Computed values

Formula	Symmetry	System	lab value	Theory	Remark	top zone-centre optical mode [cm-1]
LaB2	I4/mmm, #139	-	-	PET-OMat-S (machine-learned potential)	without LO-TO splitting	1117
Tl3AsSe2S	Cm, #8	+1.6% [001] uniaxial strain	-	DFT (r2SCAN)	without LO-TO splitting	340
BaSrAl8	Cmmm, #65	-	-	DFT (PBE)	without LO-TO splitting	350
CsCl-type CoGa	-	-	-	DFT (r2SCAN)	without LO-TO splitting	244
Cd2STe	P3m1, #156	biaxial ε∥ = -0.75%, (0001) plane	-	PET-OMAD-S (machine-learned potential)	without LO-TO splitting	257
WMoS2Se2	P3m1, #156	-	-	PBE+D3(BJ)	without LO-TO splitting	437
KScSn2O6	Amm2, #38	-	-	MACE-MPA-0+D3(BJ) (machine-learned potential)	without LO-TO splitting	762
KNaS	Pnma, #62	-	-	DFT (PBEsol)	without LO-TO splitting	227
B1 zirconium nitride	-	biaxial ε∥ = +1%, (001) plane	-	DFT (PBEsol)	without LO-TO splitting	508
B1 silver bromide	-	biaxial ε∥ = -0.5%, (111) plane	unstrained AgBr (Fm-3m): highest zone-centre phonon 79 cm⁻¹ (290 K, far-infrared reflection)	DFT (PBEsol)	without LO-TO splitting	90
Al3AsSb2	P3m1, #156	biaxial ε∥ = -2%, (10-10) plane	-	DFT (PBEsol)	without LO-TO splitting	366
sodium fluoride (NaF)	Fm-3m, #225	lattice fixed to that of AgF	unstrained NaF (rock-salt, Fm-3m): zone-centre TO phonon 245 cm⁻¹ (far-IR reflectance)	PBE+D3	without LO-TO splitting	111
PZT 50/50 (Pb2ZrTiO6)	Pmm2, #25	-	-	DFT (PBEsol)	without LO-TO splitting	714
α-lead fluoride	Pnma, #62	-	PbF2 (Fm-3m): highest zone-centre phonon 257 cm⁻¹ (300 K, Raman scattering)	DFT (PBEsol)	without LO-TO splitting	349
rock salt hafnium carbide	-	-	-	DFT (PBEsol)	without LO-TO splitting	451
ZnHgS2	P4/mmm, #123	-	-	DFT (PBE)	without LO-TO splitting	279
hexaiododisilane (SiI3)	C2/m, #12	-	-	SevenNet-l3i5+D3(BJ) (machine-learned potential)	without LO-TO splitting	514
beta-H2CdO2	-	-1.5% [0001] uniaxial strain	unstrained H2CdO2 (P-3m1): highest zone-centre phonon 3607 cm⁻¹ (powder, infrared absorption)	r2SCAN+D3(BJ)-ATM	without LO-TO splitting	3779
SiAl2	P-3m1, #164	-	-	DFT (PBE)	without LO-TO splitting	287
Sn3GeSi2N8	Pm, #6	-	-	PET-OMAD-S+D3(BJ) (machine-learned potential)	without LO-TO splitting	964
CSi13	R3	-	-	DFT (PBEsol)	without LO-TO splitting	684
zirconium nitride bromide (ZrNBr)	-	two-dimensional (2D) nanosheet, biaxial in-plane strain ε = -2%	-	SevenNet-l3i5+D3(BJ) (machine-learned potential)	without LO-TO splitting	660
3C-silicon carbide	F-43m, #216	+1.2% [001] uniaxial strain	unstrained SiC (3C (zinc blende), F-43m): highest zone-centre phonon 797.5 cm⁻¹ (292 K, FTIR reflectance)	EDIP (force field)	without LO-TO splitting	1098
zircon-type lanthanum phosphate	-	-	LaPO4 (P21/c): highest zone-centre phonon 1092 cm⁻¹ (powder, 295 K, infrared absorption)	DFT (PBE)	without LO-TO splitting	980